First-principles data

orthorhombic Fr4Au4Se3S in Imm2, No. 44 by r2SCAN => volume 38 Å^3/atom
VNbC2 in I41/amd by r2SCAN => volume 10 Å^3/atom
Bi4Se3O4 in Amm2 by HSE12+SOC => theoretical band-gap energy 1.0 eV
LuNi2Si2 in I4/mmm, -1% uniaxial strain along [100] by HSE03+SOC => near-Fermi-level density of states (DOS, window half-width ≈ 0.2 eV) 0.447 states/eV per atom, total energy per atom referenced to zero strain 0.859 meV per atom, uniaxial stress σ (positive in tension) -1.856 GPa
tetragonal Hf2PdCu2 in I4/mmm, No. 139 by AM05 => theoretical band-gap energy 0.0 eV
fluorite-type PtSn2 by PBEsol => volume 22 Å^3/atom; vs measured: volume 22.25 Å³/atom (diffraction)
GaSF in R3m by CHGNet 0.3.0+D3(BJ) (machine-learned potential) => wavenumber of the lowest-lying optical phonon at the Brillouin zone centre (negative if imaginary) 107.2 cm^-1
tetragonal InGaB2N4 in I-42m, No. 121, +0.8% biaxial strain in the (110) plane by PBEsol (remark: without LO-TO splitting) => highest optical phonon frequency at Γ 888 cm^-1